Simulation summary

When AgH2N (space group No. 82) is calculated with PBEsol+SOC, the volume per atom is 11.0 A^3/atom.
We ran DFT (LDA) on Ti2SnPb3O9 (space group No. 8) (-1% [010] uniaxial strain) (remark: doubtful: the cell may not be fully relaxed) and found that its volume per atom is 12.4 A^3/atom.
Measurements on Ir2LaSi2 (I4/mmm) find a volume of 17.18 Å³/atom (diffraction). We ran CHGNet 0.3.0 (machine-learned potential) on low-temperature Ir2LaSi2 and found that its volume per atom is 17.9 A^3/atom.
When ordered Mg0.5Zn0.5O (space group No. 156) is calculated with MACE-MPA-0 (machine-learned potential), the volume per atom is 9.9 A^3/atom.
When As2S2Te (space group No. 109) is calculated with rev-vdW-DF2, the volume per atom is 25.7 A^3/atom.
Measurements on Bi2Rh (P21/c) find a volume of 24.14 Å³/atom (diffraction). We ran DFT-r2SCAN on alpha-Bi2Rh and found that its volume per atom is 24.8 A^3/atom.
We ran DFT-PBE on Ni3CoTa4Si4 (space group No. 6) and found that its volume per atom is 13.5 A^3/atom.
We ran DFT-PBEsol on PbGeSSe (space group No. 160) and found that its volume per atom is 23.5 A^3/atom.
We ran PET-MAD-S 1.6 (machine-learned potential) on WZrS2 (space group No. 25) (-3% [010] uniaxial strain) and found that its volume per atom is 15.9 A^3/atom.
We ran DFT-PBE on V3ZrO8 (space group No. 115) and found that its volume per atom is 11.9 A^3/atom.
When MnAsO3 (space group No. 160) is calculated with DFT-PBEsol, the volume per atom is 12.5 A^3/atom.
We ran MACE-MPA-0 (machine-learned potential) on Sr2RuSnO6 (space group I4/m) (-0.5% uniaxial strain along [001]) and found that its volume per atom is 13.2 A^3/atom.
When PtTa4C4Sn (space group P3m1) (at 4.5 GPa) is calculated with LAK, the volume per atom is 15.9 A^3/atom.
When CuMgSe2 (space group No. 31) is calculated with DFT-PBEsol, the volume per atom is 22.9 A^3/atom.
As measured, Si (Fd-3m) has a volume of 20.02 Å³/atom (298 K, diffraction). We ran MACE-MPA-0 (machine-learned potential) on hexagonal diamond elemental silicon (space group No. 194) and found that its volume per atom is 20.6 A^3/atom.
We ran PBE+D3(BJ) on ordered In0.5Ga0.5S0.25Se0.75 (space group No. 156) ((0001) biaxial strain, ε = -2.4%) and found that its volume per atom is 25.2 A^3/atom.
We ran DFT-PBE on Cr5Te8 (space group No. 164) ((0001) biaxial strain, ε = -1%) and found that its volume per atom is 25.4 A^3/atom.
We ran GFN1-xTB (tight binding) on ordered Al0.5Ga0.5P0.75As0.25 (space group No. 6) (at 2 GPa) and found that its volume per atom is 21.4 A^3/atom.
When Al2Mg3N4 (space group No. 15) (+1.5% [001] uniaxial strain) is calculated with PBE+D3(BJ), the volume per atom is 10.7 A^3/atom.
When CuNi2Ru2 (space group No. 12) is calculated with MACE-MPA-0 (machine-learned potential), the volume per atom is 12.5 A^3/atom.
In the lab, unstrained PbTiO3 (P4mm) shows a volume of 12.62 Å³/atom (298 K, diffraction). When tetragonal lead(II) titanate (space group No. 99) (+1.2% [001] uniaxial strain) is calculated with DFT-PBEsol (remark: doubtful: it relaxed to a cell whose proportions differ from the given one's by over 8%), the volume per atom is 12.8 A^3/atom.
When HfSrP2 (space group No. 166) (at 2 GPa) is calculated with revPBE, the volume per atom is 22.6 A^3/atom.
We ran MACE-MPA-0 (machine-learned potential) on ordered In0.75Al0.25P (space group No. 8) and found that its volume per atom is 25.0 A^3/atom.
When ordered ZnSiS1.5Te1.5 (space group No. 12) is calculated with PET-OMAD-S (machine-learned potential), the volume per atom is 21.1 A^3/atom.